First-principles data

Task: estimate the GGA-PBEsol result for Ti3CuC2 (P63/mmc).
Answer: V/N 12 A^3/atom

Q: What does HSE give for CuNbO3 (C2/m)?
A: The computed minimum direct band gap is 2.25 eV.
Measurements on CuNbO3 (C2/m) find a smallest direct gap of 2.09 eV (powder, diffuse reflectance).

Q: What does r2SCAN+U give for Ba6Zn2MnHfMo2O18 (Immm)?
A: The max. atomic moment is 2.66 μB, the saturation magnetic polarisation J_s is 0.00 T and the magnetic energy difference ΔE = E_other − E_FM (lowest-energy other order) is -3 meV per magnetic atom.

Task: estimate the HSE result for Sr5CaSi2O10 (P21).
Answer: computed minimum direct band gap 5.58 eV, calculated density 4.48 g/cm3 and signed distance to the hull of all other phases (positive above) 23 meV per atom

Q: What does r2SCAN+U give for TiV9O25 (P-1)?
A: The formation energy is -2.3 eV atom⁻¹.

Q: What does r2SCAN+rVV10 give for B2SO6 (C2/m)?
A: The computed minimum direct band gap is 6.91 eV.

Q: What does r²SCAN give for the (011) face of ThTcGaH2 (Cmcm)?
A: The specific surface energy is 1.3 J m-2.

Q: What does HSE give for BeSiN2 (Pca21)?
A: The computed minimum direct band gap is 7.17 eV.